Computed values

Compound  Symmetry  Case  lab value  Functional  Remark  Result
ordered In0.5Ga0.5S  P-6m2  cadmium at the indium position, sublattice concentration 1/8  -  revPBE+D3(BJ)  doubtful  total magnetic moment per cell 0.178 μ_B; highest spin magnetic moment among all atomic sites 0.023 μ_B
Sn3S4Se2  C2/m  freestanding sheet, layer count 1  -  SevenNet-0+D3(BJ) (machine-learned potential)  -  formation energy -0.42 eV atom⁻¹
Pt7Li  Fm-3m  silver at the platinum position (next to 2 Li and 10 Pt), sublattice concentration 1/28  -  PBE  -  substitution energy E_sub 0.52 eV
Na2HCl  -  (11-20)-oriented film, ~7 Å thick ({110} of the parent cubic lattice)  -  LDA  -  calculated E_g^dir 3.243 eV
SrGa2Al2  Imm2  -  -  PET-OMAD-S (machine-learned potential)  -  formation energy -0.34 eV atom⁻¹
hexagonal indium mononitride(11-20)  -  slab thickness = 5.4 Å  -  PBE  -  nearest-neighbor distance averaged over all atoms 2.114 angstrom; geometric slab thickness excluding atomic radii 3.674 angstrom; shortest nearest-neighbor distance 2.086 angstrom
wurtzite gallium mononitride(10-10)  -  slab thickness = 11.2 Å  electron affinity = 4.06 eV ((10-10) face, scanning tunnelling spectroscopy in vacuum)  PBE+D3  -  electron affinity 4.02 eV
zinc metaphosphate(001)  C2/c  slab thickness = 4.7 Å  -  PW91  doubtful: it includes the strain energy of another functional's geometry  specific surface energy 0.89 J/m²